Simulation summary

With DFT-PBEsol, we obtain for the (100) surface of Hf2MoSi2 (P4/mbm) (9.9 Å film) a calculated band gap of 0.00 eV.

With HSEsol, we obtain for Ga1 In2 Sr4 (101̄1) (No. 166) (slab thickness = 9.5 Å) a calculated band gap of 0.00 eV.

With DFT-HSE06, we obtain for Bi2 Mg1 O6 (001) (No. 136) (slab thickness = 9.8 Å) a calculated band gap of 1.93 eV. Experimentally, bulk Bi2 Mg1 O6 (trirutile, P42/mnm) has a band gap of 1.66 eV (powder, UV-Vis diffuse reflectance).

With HSE12s, we obtain for Hf3 S2 Se1 Ta1 Te5 (No. 6) a calculated band gap of 0.00 eV.

With DFT-PBEsol, we obtain for ordered Ta₀.₅Nb₀.₅W (110) (No. 225) (slab thickness = 9.1 Å) a calculated band gap of 0.00 eV.

With DFT-HSE06, we obtain for Pt3 Ru4 (110) (No. 139) (slab thickness = 5.7 Å) a calculated band gap of 0.00 eV.

Calculations on Ni1 O5 Ti2 (No. 63) with DFT-r2SCAN yield a calculated band gap of 1.40 eV.

Calculations on Hf1 Li1 Pb1 Rh1 (No. 216) with LAK yield a calculated band gap of 1.27 eV.